Calculated properties

LDA (VWN) run on cubic ordered Na0.25Li1.75O in P-43m finished: calculated Eg = 4.40 eV
HSE06 run on tetragonal ordered Zr0.5Ti0.5O2 in I-4m2 finished: calculated lowest direct bandgap = 3.903 eV; vs experiment: Zr0.5Ti0.5O2 (alloy, Pbcn): band gap 3.65 eV (diffuse reflectance at room temperature)
MACE-MPA-0 (machine-learned potential) run on Mo2CrN3 in P-6m2 finished: E_f = -0.40 eV atom⁻¹
SevenNet-l3i5 (machine-learned potential) run on tetragonal RhPb2 in I4/mcm finished: V/N = 23.0 Å3/atom; vs experiment: volume 21.64 Å³/atom (diffraction)
PBEsol run on hexagonal Mg14AgSb in P-6m2, neutral antisite Sb on the Mg sublattice (next to 2 Ag and 10 Mg), supercell of 32 atoms finished: density of states N(E) averaged over approximately EF ± 0.4 eV = 0.395 states/eV per atom
PBE run on cubic ScF3 (scandium(III) fluoride) in Pm-3m, Zr incorporated on the Sc sublattice, 1 out of 8 finished: lattice constant a = 4.087 Å, mean dopant-site bond length (CN = 6) = 2.053 Å, volume change per atom = 1.897 %
rev-vdW-DF2 run on rhombohedral Sb2Se2Te in R3m finished: calculated Eg = 0.31 eV
PBE run on rhombohedral Hf2PdAl3 in R-3m, Au incorporated on the Pd sublattice, 1 out of 4 finished: lattice constant a = 5.321 Å, c = 12.67 Å, mean dopant-site bond length (CN = 6) = 2.651 Å, volume change per atom = 0.508 %
PBEsol run on cubic Nb3As in Pm-3n finished: mass per unit volume = 8.944 g/cm³, average nearest-neighbour interatomic distance = 2.616 Å, lattice constant a = 5.083 Å, mean nearest-neighbour (NN) distance of niobium for a coordination number of 14 = 2.954 Å
SevenNet-0 (machine-learned potential) run on Mg4ZnO5 in Immm finished: E_f = -2.46 eV atom⁻¹
PBE run on PdNi3GeSi in P21/m, (010) surface, 7.5 Å film finished: E_surf = 1.63 J/m^2
PBE run on hcp elemental gadolinium (0001) surface, 8.7 Å thick layer (remark: doubtful) finished: density of states N(E) averaged over approximately EF ± 0.2 eV = 3.170 states/eV per atom, spin polarization P close to the Fermi level = -23.49 %
PBE run on Ge3Si3N8 in R-3m finished: lattice constant a = 5.694 Å, c = 13.94 Å
PBE run on hexagonal VMoN2 in P-6m2 finished: calculated Eg = 0.00 eV
PBEsol run on rhombohedral ScRu in R-3m, ε_biaxial = +2%, strain plane (111) finished: density of states N(E) averaged over approximately EF ± 0.4 eV = 0.841 states/eV per atom
WC run on γ-MoNi3 (100) surface, 8.5 Å thick layer (remark: doubtful: it includes the strain energy of another functional's geometry) finished: E_surf = 2.56 J/m^2
LDA run on orthorhombic InAl2P2As in Imm2 finished: calculated lowest direct bandgap = 1.169 eV
r2SCAN run on Hf3CN2 in Immm finished: V/N = 11.9 Å3/atom
PBEsol run on orthorhombic MnFeNi2 in Pmmm finished: density of states N(E) averaged over approximately EF ± 0.4 eV = 0.961 states/eV per atom, largest single-site spin moment (m_max) = 2.739 Bohr magnetons
LDA run on Mn2SbPSe6 in R3, sheet, 2 layers finished: density of states N(E) averaged over approximately EF ± 0.2 eV = 0.507 states/eV per atom, spin polarization P close to the Fermi level = 46.36 %, largest single-site spin moment (m_max) = 3.726 Bohr magnetons
PBEsol run on WGeSi in Cm, (010) surface, 4.6 Å film finished: E_surf = 2.07 J/m^2
PBEsol+D3 run on brucite MgH2O2 in P-3m1, free-standing 2D crystal, 2-layer finished: ionization energy = 4.43 eV
PBEsol run on NbMoAl10 in R-3 finished: E_f = -0.25 eV atom⁻¹
HSE03 run on BaSrHfZrO6 in P4/nmm finished: calculated Eg = 4.68 eV
PBEsol run on monoclinic YScTaNbO8 in P2 (remark: doubtful) finished: CBM effective mass = 2.63 m_e
r2SCAN run on orthorhombic ordered Si0.5Ge0.5 in Imm2, Bi incorporated on the Ge sublattice, 1 out of 16 (remark: doubtful: it includes the strain energy of another functional's geometry) finished: ΔE_sub = 1.40 eV
PBEsol run on orthorhombic In3Ga2As4Sb in Imm2 finished: lattice constant a = 4.238 Å, lattice parameter b = 4.256 Å, c = 30.05 Å, mass per unit volume = 5.547 g/cm³, average nearest-neighbour interatomic distance = 2.564 Å, minimum distance between any two atoms = 2.503 Å
r2SCAN run on monoclinic LaIr3 in C2/m finished: density of states N(E) averaged over approximately EF ± 0.4 eV = 0.790 states/eV per atom
LDA run on γ-titanium monoaluminide (110) surface, 10.0 Å thick layer finished: density of states N(E) averaged over approximately EF ± 0.2 eV = 0.910 states/eV per atom
PET-MAD-S 1.6 (machine-learned potential) run on monoclinic Pb4SnSe4Te in Cm, neutral antisite Te on the Se sublattice (site 3 of 4), 30-site supercell, all Δμ = 0 relative to the elemental phases finished: E_form = 0.42 eV
PET-OMat-S (machine-learned potential) run on 2H-SiC in P63mc, (10-10) surface, 13.3 Å film, hydrogen-capped finished: surface energy referenced to the bulk and molecular H2 = -0.149 J/m^2
WC run on cubic Laves phase ZrCo2, W incorporated on the Co sublattice, 1 out of 16 finished: density of states N(E) averaged over approximately EF ± 0.4 eV = 1.250 states/eV per atom